Computed values

According to DFT-r2SCAN, trigonal Mg3Sn3S2Se4 in P-3m1 (remark: without LO-TO splitting) has a top zone-centre optical mode of 317 1/cm.
According to DFT-r2SCAN, tetragonal Fr2NaGaCl5F in I4mm (remark: without LO-TO splitting) has a top zone-centre optical mode of 449 1/cm.
According to PBEsol+U, cubic indium vanadium oxide (InVO4) in F-43m (remark: without LO-TO splitting) has a top zone-centre optical mode of 978 1/cm. In experiments on InVO4 (Cmcm), the highest zone-centre phonon is 918 cm⁻¹ (Raman).
According to DFT-PBEsol, CdZn3Te4 in Pm (remark: without LO-TO splitting) has a top zone-centre optical mode of 186 1/cm.